First-principles data

| formula | symmetry | case | theory | average volume per atom [Å^3/atom] | experiment |
|---|---|---|---|---|---|
| RbYS2 | P-3m1 | - | DFT-HSE06 | 28 | RbYS2 (R-3m): volume 26.95 Å³/atom (302 K, diffraction) |
| rhombohedral arsenic tritelluride | - | uniaxial [0001] strain of -3% | DFT (LDA) | 27 | unstrained As2Te3 (C2/m): volume 28.45 Å³/atom (diffraction) |